| formula | space group | observed | functional | remark | formation energy [eV/atom] |
|---|---|---|---|---|---|
| MgYPt2 | P4/mmm | - | DFT-r2SCAN | - | -1.1 |
| Bi$_{2}$OS$_{2}$ | Ibam, #72 | - | DFT-PBEsol | - | -0.7 |
| GeIr | P6$_{3}$/mmc, #194 | GeIr (Pnma): formation enthalpy -66.2 kJ/mol (by direct synthesis calorimetry) | DFT-r2SCAN | - | -0.3 |
| BeHg$_{4}$STe$_{4}$ | Imm2, #44 | - | LAK | doubtful: it includes the strain energy of another functional's geometry | 0.0 |
| Al$_{2}$YZn$_{3}$ | P6/mmm, #191 | - | optB88-vdW | - | -0.2 |
| BeCuAgGeS4 | I-4 | - | DFT-r2SCAN | - | -0.5 |
| LaPd$_{2}$TiZn | I-4m2, #119 | - | DFT-r2SCAN | - | -0.6 |
| Al$_{3}$GaSb$_{4}$ | P-43m, #215 | - | PET-OMat-S (machine-learned potential) | - | -0.1 |
| AgAu$_{2}$CuIn$_{2}$ | C2, #5 | - | DFT-HSE06 | doubtful: it includes the strain energy of another functional's geometry | -0.1 |
| HfN$_{2}$Nb | P6$_{3}$/mmc, #194 | - | DFT-PBEsol | - | -1.5 |
| AlAs$_{4}$BGaIn | Pm, #6 | - | BLYP | - | -0.2 |
| GaAl4Sb5 | I-4 | - | DFT-PBEsol | - | -0.1 |
| Ba$_{2}$O$_{7}$Sb$_{2}$ | Imma, #74 | - | DFT-HSE06 | - | -2.1 |
| Al$_{3}$InTe$_{4}$ | Pm-3m, #221 | - | DFT-PBEsol | - | -0.2 |
| F$_{6}$SnTi | Fm-3m, #225 | - | PET-MAD-S 1.6 (machine-learned potential) | - | -3.2 |
| As$_{2}$Ba$_{2}$Sr | P-3m1, #164 | - | DFT-r2SCAN | - | -1.3 |
| BiK$_{2}$ScTe$_{4}$ | P2/m, #10 | - | AM05 | - | -0.9 |
| Ga$_{4}$Pt$_{2}$Sc | R-3m, #166 | - | DFT-HSE06 | - | -0.9 |
| CrV$_{4}$ | R-3m, #166 | - | DFT-HSE06 | - | 0.2 |
| Ge$_{2}$NbSb$_{2}$Zr | P4mm, #99 | - | r2SCAN+D3(BJ) | - | -0.6 |
| CuSe$_{2}$Y | R-3m, #166 | - | RPA@r2SCAN | - | -1.3 |
| δ-AuSn | - | formation enthalpy -30.1 kJ/mol (NiAs type, 298 K) | MACE-MPA-0 (machine-learned potential) | - | -0.2 |
| TiNb5 | P-6m2 | - | DFT (LDA) | - | 0.2 |
| GaIr$_{2}$Ti | Fm-3m, #225 | - | MS-B86bl | - | -0.7 |